rev-vdW-DF2 run on Ag8InSbBi2 [P-4m2], 1 + 1 superlattice (remark: doubtful: it includes the strain energy of another functional's geometry) finished: formation energy per atom = 0.1 eV atom⁻¹
MACE-MPA-0 (machine-learned potential) run on Ti₂Ni₃ [Cmcm, #63] finished: Debye temperature from elastic constants = 364.2 K
r2SCAN run on HfTiIr2 [Pmma], 4 + 4 superlattice finished: calculated electronic band gap = 0.0 eV
PET-MAD-S 1.6+D3(BJ) (machine-learned potential) run on ZnAs₂ [I4₁22, #98] finished: formation energy per atom = -0.1 eV atom⁻¹; vs experiment: ZnAs2 (P21/c): formation enthalpy = -73.61 kJ/mol (emf of a molten-salt cell)